Calculated properties

Calculations on O1 P2 Si2 (Cmc21) with PET-MAD-S 1.6 (machine-learned potential) (remark: without LO-TO splitting) yield a maximum zone-center phonon frequency (no LO-TO splitting) of 910 cm-1.

When MgTiO3 (R-3) at ambient pressure is measured, the highest zone-centre phonon is 714 cm⁻¹ (powder, 293 K, Raman spectroscopy). Calculations on geikielite (MgTiO3) (R-3) (at 7.5 GPa) with PET-OMAD-S (machine-learned potential) (remark: without LO-TO splitting) yield a maximum zone-center phonon frequency (no LO-TO splitting) of 726 cm-1.

With GGA-PBEsol, we obtain for As2 B1 Ga1 (P-4m2) (remark: without LO-TO splitting) a maximum zone-center phonon frequency (no LO-TO splitting) of 607 cm-1.

With PET-OMAD-S (machine-learned potential), we obtain for antifluorite K2S (remark: without LO-TO splitting) a maximum zone-center phonon frequency (no LO-TO splitting) of 163 cm-1.

With PET-OMAD-S (machine-learned potential), we obtain for C3 Hf2 Ti1 (P-3m1) (remark: without LO-TO splitting) a maximum zone-center phonon frequency (no LO-TO splitting) of 668 cm-1.

Calculations on ZrOS (P213) with PET-OMAD-S (machine-learned potential) (remark: without LO-TO splitting) yield a maximum zone-center phonon frequency (no LO-TO splitting) of 574 cm-1.

Experimentally, ZrO2 (P21/c) has a highest zone-centre phonon of 753 cm⁻¹ (monoclinic, powder, Raman spectroscopy). Calculations on m-ZrO2 with GGA-PBEsol (remark: without LO-TO splitting) yield a maximum zone-center phonon frequency (no LO-TO splitting) of 738 cm-1.

With rVV10, we obtain for B2 YZn (Pm-3m) (remark: without LO-TO splitting) a maximum zone-center phonon frequency (no LO-TO splitting) of 142 cm-1.

Calculations on RuCoNiAl3 (P4mm) with r²SCAN (remark: without LO-TO splitting) yield a maximum zone-center phonon frequency (no LO-TO splitting) of 407 cm-1.

In the lab, SiO2 (P3221) shows a highest zone-centre phonon of 1157 cm⁻¹ (1.5 K, infrared reflectivity fit). With PET-OMAD-S (machine-learned potential), we obtain for alpha-quartz SiO2 (remark: without LO-TO splitting) a maximum zone-center phonon frequency (no LO-TO splitting) of 1124 cm-1.

With GGA-PBEsol, we obtain for Fe1 Ti1 (Pm-3m) (remark: without LO-TO splitting) a maximum zone-center phonon frequency (no LO-TO splitting) of 253 cm-1.

With GGA-PBEsol, we obtain for vacancy-ordered double perovskite Rb2PtCl6 (Fm-3m) (remark: without LO-TO splitting) a maximum zone-center phonon frequency (no LO-TO splitting) of 339 cm-1.